| compound | space group | system | experiment | functional | result |
|---|---|---|---|---|---|
| (001) barium hexafluorostannate surface | Fm3̄m | d_slab = 4.5 Å | - | DFT (PBEsol) | computed smallest direct gap 5.515 eV |
| (010) MgZn₂S₂Te surface | Imm2 | d_slab = 10.2 Å | - | rev-vdW-DF2 | computed smallest direct gap 1.146 eV |
| Ca₂AuO₂Br | R3̄m | - | - | hybrid DFT (HSE06) | computed smallest direct gap 4.067 eV |
| CaB2C2 | I4/mcm | (100) surface, 8.0 Å film | - | HSE12 | computed smallest direct gap 2.830 eV |
| (110) CsPSSe₂ surface | Immm | d_slab = 11.4 Å | - | HISS | computed smallest direct gap 3.006 eV |
| BiSb3Te6 | Pm | sheet, 2 layers | bulk BiSb3Te6 (alloy, R-3m): band gap = 0.17 eV (FTIR absorption edge) | PBE0@PBE | computed smallest direct gap 1.303 eV |
| alpha-plumbic oxide | - | - | - | HSE12s | computed smallest direct gap 0.353 eV |
| Na2H6PtO6 | P-3 | - | - | r2SCAN+D3(BJ) | computed smallest direct gap 3.082 eV |
| (100) silver thioaluminate surface | Pna2₁ | d_slab = 9.9 Å | bulk AgAlS2 (I-42d): band gap = 3.13 eV (single crystal, room-temperature gap) | DFT (r2SCAN) | computed smallest direct gap 2.279 eV |
| Ga₆SbAs₅ | P31m | - | - | HSE06@PBE | computed smallest direct gap 0.842 eV |
| KTaN₂ | I4̄2d | - | KTaN2 (Pbca): band gap = 2.5 eV (powder, diffuse reflectance) | hybrid DFT (HSE06) | computed smallest direct gap 3.670 eV |
| MgSbSe₂I | C2/m | - | - | HSEsol | computed smallest direct gap 1.848 eV; hole mass (harmonic mean over directions) 0.694 m_e |